First-principles data

Crystal; Space group; System; experimental value; Theory; Remark; Volume per atom [Å³ per atom]
orthorhombic Ag₂SO₄; Fddd; -2% biaxial strain in the (100) plane; unstrained Ag2SO4 (Fddd): volume = 13.40 Å³/atom (diffraction); PET-OMAD-S+D3(BJ) (machine-learned potential); -; 12.9
ScAlN2; Cm; -; -; RPBE; -; 11.9
Mg-Cu compound MgCu₂; I4/mmm; -; MgCu2 (Fd-3m): volume = 14.42 Å³/atom (diffraction); PBE; -; 14.3
CoNi₂B₃ (cobalt nickel boride); Amm2; -; -; r2SCAN; -; 7.8
TaNbO₅ (tantalum niobium oxide); Pm; -; -; CHGNet 0.3.0 (machine-learned potential); doubtful; 14.3
L10 FeNi; P4/mmm; +0.5% biaxial strain in the (001) plane; unstrained FeNi (P4/mmm): volume = 11.49 Å³/atom (diffraction); r2SCAN; -; 11.2
W₃NbS₈ (tungsten niobium sulfide); P6̄m2; +1.5% biaxial strain in the (0001) plane; -; GFN1-xTB (tight binding); -; 17.4
Pr₂O₃ (praseodymium oxide); P3̄m1; +1.5% uniaxial strain along [1-100]; unstrained Pr2O3 (P321): volume = 15.40 Å³/atom (diffraction); PBEsol; -; 14.6
Sr₂AgInO₄ (strontium silver indium oxide); P4/mmm; -; -; SevenNet-0 (machine-learned potential); -; 18.4
MnS; P63/mmc; -; MnS (F-43m): volume = 21.95 Å³/atom (diffraction); PET-OMat-S (machine-learned potential); not the ground state; 15.1
Si₂GeO₆; C222; -0.8% biaxial strain in the (001) plane; -; rigid-ion Morse (force field); -; 14.8
Ru-In compound RuIn₃; P4₂/mnm; +3.6% biaxial strain in the (001) plane; -; MACE-MPA-0 (machine-learned potential); -; 23.5
Cu₃Se₂ (copper selenide); Cmm2; -3.6% biaxial strain in the (001) plane; unstrained Cu3Se2 (P-421m): volume = 17.54 Å³/atom (diffraction); r2SCAN; -; 16.9
V₃WSe₇Te; P3m1; -; -; PBE+D3(BJ); -; 20.0
ordered In₀.₅Ga₀.₅Se₀.₅Te₀.₅; P4₂/mcm; -; -; MACE-MPA-0 (machine-learned potential); -; 29.6
LaCo2BO6; R32; -; -; PBE; -; 10.6
Al-Ti compound Al₃Ti₂; R3̄m; -; -; PBE; -; 16.9
VWTaTiC₂; Pm; +1.5% uniaxial strain along [100]; -; MACE-MPA-0 (machine-learned potential); -; 12.7
NbCu₂N₂Br; P6̄m2; +3% biaxial strain in the (10-10) plane; -; PET-MAD-S 1.6 (machine-learned potential); -; 13.5
Sr₄ScNbSe₈ (strontium scandium niobium selenide); C2/m; at 2 GPa; -; PET-OMAD-S (machine-learned potential); -; 26.9
ZnAl₂SnO₆ (zinc aluminum tin oxide); P3̄m1; -; -; MACE-MPA-0+D3(BJ) (machine-learned potential); -; 11.2
B19 IrW; -; -; volume = 14.78 Å³/atom (diffraction); PBEsol; -; 14.8
CdAlGaS₄ (cadmium aluminum gallium sulfide); P2; -; -; PBE; -; 23.4
Nb₂S₅ (niobium sulfide); P2/m; at 4 GPa; -; PBE; -; 23.3